First-principles data

La2CeO5 (Imm2, no. 44), temperature: 300 | Boltzmann equation in PET-OMat, on a structure that the potential relaxed and DFT didn't | off-diagonal fraction κ_OD/κ_L at 300 K (phonon Boltzmann transport, MLFF) 10 % | 4ph share of the total scattering rate of heat-carrying phonons at 300 K (phonon BTE with an ML potential) 5 % | phonon MFP at 50% of cumulative κ_L at 300 K from the Boltzmann transport equation with an MLIP 19.3 nm
Na3Br3(ClO2)2 (C2/m) | r²SCAN | formation energy -0.73 eV per atom
ThSiTe (P4/nmm) | r2SCAN+rVV10 | bandwidth of hyperbolic dispersion 0.31 eV | metric chroma (C*) 7 | perceptual lightness L* 69 | a* -2 | yellowness (b*) -6 | lowest principal plasma energy 1.47 eV
CaPdHg2In2 (Pmma, no. 51) | a learned potential, quasi-harmonic to first order, on a structure that the potential relaxed and DFT didn't | α_L (directional avg., 300 K, ML potential) 20.6 ppm/°C | mean Grüneisen constant at 300 K using a machine-learned force field 2.21 | constant-volume temperature derivative of pressure at 300 K from a machine-learned force field 4.00 MPa/K | α_a(300 K) from a machine-learned interatomic potential 18.0 ppm/°C | MLIP-predicted axial thermal expansion coefficient α_b at 300 K 17.7 ppm/°C | thermal expansion coefficient along the c axis at 300 K from a machine-learned potential 26.0 ppm/°C
RbHgF3 (P21/m) | r²SCAN | density ρ 4.65 g/cc | cohesive energy 2.87 eV per atom
SnSbTe2 (R-3m, no. 166) | r2SCAN, for the best-conducting or the mean polarisation | lowest plasmon energy for the most conductive or the average polarisation 15.88 eV
pyrochlore yttrium digermanate | r²SCAN | calculated E_g^dir 4.29 eV
Li6NiSi2 (P3m1) | r²SCAN | volume per atom 13.1 Å³/atom
CaMgN2H2 (P3m1) | r²SCAN | volume per atom 10.8 Å³/atom
LiAgC2 (P-6m2, no. 187) | r2SCAN+D4 | formation energy 0.37 eV per atom
K2Te2Se (Immm, no. 71) | r2SCAN+rVV10 | density ρ 4.09 g/cc | cohesive energy 2.72 eV per atom
ZnHfF6 (C2/m) | r²SCAN | magnetic moment 0.00 Bohr magnetons per atom
LuHf2Ru3Si3 (Ama2, no. 40) | r2SCAN+rVV10, from the Fermi surface | average Drude plasma frequency 3.49 eV
YbSc3 (Pm-3m, no. 221) | r²SCAN | calculated bandgap energy 0.00 eV
Mo3Zn2C (P4132) | r²SCAN | magnetic moment 0.00 Bohr magnetons per atom
BaTl3 (P63/mmc, no. 194) | r²SCAN | magnetic moment 0.00 Bohr magnetons per atom
RbCu3Cl4 (I222, no. 23) | r²SCAN | pressure coefficient of the mean refractive index 57.57 10⁻³ per GPa | maximum acousto-optic figure of merit M_2 for longitudinal waves 88.82 10⁻¹⁵ s³/kg | largest Brillouin scattering figure of merit n⁷p²/ρv 923.9 10⁻⁹ m² s/kg
NaCrGeS4 (Pm, no. 6) | r²SCAN | maximum on-site magnetic moment 2.68 Bohr magnetons | magnetization 0.00 T | energy gain of the FM state over the most stable alternative spin configuration -37 meV per magnetic atom
β-stannous selenide | r²SCAN | electron density-of-states effective mass 0.57 m₀ | smallest principal value of the conduction-band effective mass tensor 0.07 m₀ | maximum directional electron effective mass 2.05 m₀ | energy separation to the next conduction band at the CBM 3.24 eV | hole DOS mass 0.24 m₀ | lowest hole effective mass in any crystal direction 0.07 m₀ [experiment: SnSe (orthorhombic, Pnma): hole mass = 0.15 m_e (density-of-states)]
orthorhombic potassium sulfocyanide | r²SCAN | high-frequency relative permittivity 2.76 | lowest zone-centre optical mode frequency 68 1/cm | wavenumber of the highest vibrational mode at the Brillouin zone center with TO–LO splitting 2099 1/cm | mean polar phonon frequency 119 1/cm
NdRh3B2 (P6/mmm, no. 191) | r2SCAN+rVV10 | volume per atom 13.3 Å³/atom [experiment: volume = 13.33 Å³/atom (diffraction)]
cesium palladium(IV) bromide (P-3m1, no. 164) | r²SCAN | V_zz(Br) 58.22 10²¹ V/m² | asymmetry parameter of the electric field gradient at the bromine site 0.08 | ⁷⁹Br NQR frequency 217.5 MHz | ⁷⁹Br nuclear quadrupole coupling constant 434.6 MHz
AgAuBr4 (I4/mcm, no. 140) | optB86b-vdW | volume per atom 27.2 Å³/atom
K2SnSi2O7 (R-3) | r2SCAN+rVV10 | volume per atom 13.4 Å³/atom